DFT results

Hf2Ir2Co2InZn (space group P-4m2) by PET-OMat-S (machine-learned potential) -> volume 16 Å^3/atom
MAX-phase niobium gallium carbide, uniaxially strained by +1.6% along [11-20] by PET-OMat-S (machine-learned potential) -> volume 15 Å^3/atom
Cr3Si-type triniobium aluminide, at a pressure of 4.5 GPa by DFT (PBEsol) -> volume 17 Å^3/atom
triclinic C8H20Cu2I2N4S4 (space group #2), at a pressure of 2 GPa by MACE-MPA-0+D3(BJ) (machine-learned potential) -> volume 11 Å^3/atom; vs measured: C8H20Cu2I2N4S4 (P-1) at ambient pressure: volume = 12.75 Å³/atom (296 K, diffraction)
tetragonal Ca2MgAsN (space group #123) by SevenNet-l3i5 (machine-learned potential) -> volume 19 Å^3/atom
Co3Ni4Pd (space group P2/m) by DFT (PBEsol) -> volume 11 Å^3/atom
stannite Cu2CdSnTe4, uniaxially strained by +2% along [110] by DFT (PBEsol) -> volume 30 Å^3/atom
beta-tungsten, uniaxially strained by -1% along [111] by GFN1-xTB (tight binding) -> volume 18 Å^3/atom; vs measured: unstrained W (Pm-3n): volume = 16.42 Å³/atom (diffraction)